First-principles data

InCoS2 [R-3m], on the lattice of AuCoS2 by PBEsol → density of states within about 0.2 eV of the Fermi level 0.335 states/eV per atom, mean Fermi velocity 4.513 10⁵ m/s, elastic constant C11 190.4 GPa, elastic constant C12 96.73 GPa, elastic constant C13 95.09 GPa, elastic constant C33 342.7 GPa
RhNi₆Ag [P4/mmm] by PBEsol → density 10.06 g/cm³, mean distance to the nearest neighbour 2.514 Å, lattice constant a 3.593 Å, lattice constant c 7.200 Å, mean distance from the Ag site to its 12 nearest neighbours 2.568 Å
Mg₃S₂Se [R3m] by r2SCAN+SOC → energy of formation -1.6 eV per atom
HgSnSeTe [Amm2], on the lattice of PbSnSeTe by rVV10 → density of states within about 0.2 eV of the Fermi level 0.540 states/eV per atom, mean Fermi velocity 4.496 10⁵ m/s
AuNi₂InSn₄ [P-3m1], -1% biaxial strain in the (11-20) plane by PBEsol+DMFT → largest lasting moment of a d shell in the paramagnet 0.035 μB, largest instantaneous moment of a d shell 0.942 μB, mass enhancement of the quasiparticles 1.089
Hg2MgTe3 [P-3m1] by PBEsol+D3(BJ) → energy of formation -0.3 eV per atom
ScSbS [P4/nmm] by optPBE-vdW (remark: doubtful: the k-mesh, or the interpolation on it, may be too coarse) → density of states within about 0.2 eV of the Fermi level 0.066 states/eV per atom
NiPtCu₃ [Imm2] by HSE06 → calculated band gap 0.0 eV
Mg₅Sc₃ [Cmmm] by r2SCAN → lowest optical phonon at the zone centre (negative if imaginary) 82.97 cm⁻¹
C₃H₉ClSi [P2₁/m] by r2SCAN+D3(BJ) → volume 11 Å³ per atom [observed: volume = 11.72 Å³/atom (157 K, diffraction)]
C₁₀H₈ClN₃ [P-1] by mBEEF (remark: doubtful: it includes the strain energy of another functional's geometry) → energy of formation -0.1 eV per atom
SrCu2Ga2 [P4/nmm] by PBEsol → energy of formation -0.3 eV per atom
Ga₃Al₂P₃As₂ [R3m] by PET-OMAD-S (machine-learned potential) → elastic constant C44 36.25 GPa, Poisson's ratio (Hill average) 0.266, Vickers hardness (empirical estimate) 6.218 GPa, longitudinal speed of sound in a polycrystal 5.713 km/s, transverse speed of sound in a polycrystal 3.226 km/s, elastic Debye temperature 385.8 K
NaBaLaBr₆ [P3] by vdW-DF2 (remark: doubtful: it includes the strain energy of another functional's geometry) → energy of formation -2.3 eV per atom
Mg₄PdCu₂ [R-3m] by MACE-MPA-0 (machine-learned potential) → energy of formation -0.2 eV per atom
CBrN [R3m] by MS-B86bl → hole mass (harmonic mean over directions) 1.996 m_e
CoPtCu3Al3 [P4mm] by MACE-MPA-0 (machine-learned potential) → shear modulus (Hill average) 48.93 GPa, Young's modulus (Hill average) 132.9 GPa, elastic constant C11 164.1 GPa, elastic constant C12 141.6 GPa, elastic constant C13 151.3 GPa, elastic constant C33 218.0 GPa
Ga₂AlP₃ [Cm] by PBEsol → volume 20 Å³ per atom
FeCoPt₂ [P4/mmm] by v2-sregTM → density of states within about 0.2 eV of the Fermi level 0.429 states/eV per atom, mean Fermi velocity 5.596 10⁵ m/s, spin polarisation near the Fermi level -15.35 %, largest spin moment on one atom 3.096 μB
Ti3VWN5 [R3m] by PBEsol → energy of formation -1.4 eV per atom
ZrPt₆Al [P4/mmm] by EAM (force field) → lowest optical phonon at the zone centre (negative if imaginary) 55.21 cm⁻¹
Zr₂TiTaS₈ [P-3m1] by HSE06+D3(BJ) (remark: doubtful: it includes the strain energy of another functional's geometry) → energy of formation -1.6 eV per atom
Pt₂Se₃ [R-3m] by HSE06 (remark: doubtful: it includes the strain energy of another functional's geometry) → energy of formation -0.2 eV per atom
Sr₆SbP₅ [P31m] by HSE06 → energy of formation -1.1 eV per atom
Pt₃ZrTeSe₇ [P3m1], +3% uniaxial strain along [11-20] by LDA → density of states within about 0.4 eV of the Fermi level 0.304 states/eV per atom
CdTeMoO₆ [P2₁2₁2] by rVV10 → volume 14 Å³ per atom [observed: CdTeMoO6 (P-421m): volume = 14.07 Å³/atom (293 K, diffraction)]
beta-Ge3N4 [P63/m], +2.4% shear strain between [1-100] and [11-20] by AM05 (remark: doubtful) → hole mass (harmonic mean over directions) 6.113 m_e
Mg₃AlSn₄ [Pmmm] by r2SCAN → volume 23 Å³ per atom
In₂Al₄As₃P₃ [P3m1], +1.5% biaxial strain in the (0001) plane, other dimensions held by optPBE-vdW → mean electron mass 0.10 electron masses
Fe₂S₃N [Cc] by RPA@PBEsol (remark: doubtful: it includes the strain energy of another functional's geometry) → energy of formation -0.2 eV per atom
Mo4GeC2As [P-6m2], on the lattice of Cr4GeC2As by HSE06 → calculated band gap 0.0 eV
LaFI₂ [R3m] by rev-vdW-DF2 → lowest optical phonon at the zone centre (negative if imaginary) 67.14 cm⁻¹